Simulation summary

Within r2SCAN, Ca6 O8 Ti1 [Fm-3m] is found to have a static permittivity of 15.3.
MgTe2O5 [Pbcn] was studied in r2SCAN, where its static permittivity equals 14.6. In the lab, it shows a static permittivity of 10.5 (ceramic, at 5.3 GHz).
Within r2SCAN, ilmenite-type zinc metagermanate [R-3] is found to have a static permittivity of 14.2.
cuprite cuprous oxide was studied in HSE06, where its static permittivity equals 7.1. In experiments on Cu2O (Pn-3m), the static permittivity is 7.6 (cuprite, at 1 MHz).
Within r2SCANh, Al1 Ge1 O3 [P-31m] is found to have a static permittivity of 7.6.
Within r2SCAN+U, with HSE06's ε∞, LuVO3 perovskite is found to have a static permittivity of 17.3.
Ni2Mn3O8 [C2/m] was studied in r2SCAN+U, with HSE06's ε∞, where its static permittivity equals 12.4.
Within r2SCANh, Be1 Te2 Zn1 [P-4m2] is found to have a static permittivity of 9.1.
SrCd3O4 [Cmmm] was studied in r2SCAN0, where its static permittivity equals 18.2.
Within r2SCAN, Ca2Al2O5 [Ima2] is found to have a static permittivity of 11.6.
Ba3 O9 Ti1 W1 Zn1 [P6_3mc] was studied in r2SCANh, where its static permittivity equals 23.7.
Within r2SCANh, RaTi2O5 [Pnma] is found to have a static permittivity of 18.2.
La1 O6 Sb1 Zr1 [P312] was studied in PBE0, where its static permittivity equals 17.5.
CdZn3Se4 [P-43m] was studied in r2SCAN+rVV10, where its static permittivity equals 9.6.
Ga3 N3 O1 Zn1 [P1] was studied in r2SCAN, where its static permittivity equals 10.1.
Within r2SCANh, PbTi2O6 [C2/m] is found to have a static permittivity of 31.3.
Within r2SCANh, tetragonal spinel lithium zinc niobate is found to have a static permittivity of 15.7. When LiZnNbO4 (P4322) is measured, the static permittivity is 14.6 (powder, microwave resonance at 8.7 GHz).
Within r2SCAN+rVV10, Au2 Ba1 S4 Sn1 [C222_1] is found to have a static permittivity of 11.6.
Within r2SCANh, MgTa2O6 [P42/mnm] is found to have a static permittivity of 30.3. As measured, it has a static permittivity of 30.3 (ceramic, microwave frequency).
Gd1 Mo2 O8 Tl1 [Pbcn] was studied in r2SCAN+U, with HSE06's ε∞, where its static permittivity equals 12.1.
MnReF6 [R-3] was studied in r2SCAN+U, with HSE06's ε∞, where its static permittivity equals 5.4.
Within HSEsol, Hg1 Mg1 Se2 [Pmn2_1] is found to have a static permittivity of 11.1.
Within r2SCAN+U, with HSE06's ε∞, Mg1 Mo2 O4 [Fd-3m] is found to have a static permittivity of 9.3.
Within r2SCAN, lutetium metaphosphate [Cc] is found to have a static permittivity of 5.6.